[r2SCAN+SOC] HfIrGe (space group P6₃mc): DOS near EF (about ±0.4 eV) = 0.527 states/eV per atom
[DFT (PBEsol)] RuCoAl2 (space group P4mm): DOS near EF (about ±0.4 eV) = 0.603 states/eV per atom
[rev-vdW-DF2] TaMo₃Se₆Te₂ (space group Cm): DOS near EF (about ±0.4 eV) = 0.384 states/eV per atom
[DFT-LDA] CaAl₃Ge (space group P1): DOS near EF (about ±0.4 eV) = 0.424 states/eV per atom
[r2SCAN meta-GGA] Heusler NbCo₂Al: DOS near EF (about ±0.4 eV) = 0.234 states/eV per atom, maximum site-projected spin moment = 1.187 μ_B; vs measured: ordered moment 0.67 μB (for Co)
[DFT (PBEsol)] AgP₂F₁₂, phosphorus-site arsenic (As_P) in a sheet, 1 in 6 (remark: doubtful: the average over energy may be far from the value at the Fermi level itself, and can even change the other way): DOS near EF (about ±0.4 eV) = 0.185 states/eV per atom
[DFT (PBEsol)] La₁₂InSn₃ (space group P4/mmm), tin-site gallium (Ga_Sn) (site 1 of 2), 1 in 6: DOS near EF (about ±0.4 eV) = 1.173 states/eV per atom
[DFT-LDA] potassium hexachloroniobate(IV) (K₂NbCl₆) (space group P3̄m1), neutral native niobium interstitial (Nbᵢ), 27-atom cell: DOS near EF (about ±0.4 eV) = 0.562 states/eV per atom
[DFT (PBEsol)] Ba₄BiSe₂ (space group I4₁/amd), selenium-site sulfur (S_Se), 1 in 8: DOS near EF (about ±0.4 eV) = 0.664 states/eV per atom
[DFT (PBEsol)] LaAu₂ZnGa (space group F222): DOS near EF (about ±0.4 eV) = 0.594 states/eV per atom, Hill shear modulus = 13.93 GPa, Young's modulus (Voigt–Reuss–Hill average) = 39.97 GPa, Hill-averaged Poisson ratio = 0.434, polycrystalline longitudinal elastic wave velocity vl = 3.331 km/s, isotropic aggregate VS = 1.135 km/s
[BEEF-vdW] Hf₂ZrVSe₈ (space group P2/m): DOS near EF (about ±0.4 eV) = 0.355 states/eV per atom, DOS spin polarization near EF = 65.30 %, maximum site-projected spin moment = 1.420 μ_B
[DFT-LDA] Zr₃Mo₃N₄ (space group R32): DOS near EF (about ±0.4 eV) = 0.516 states/eV per atom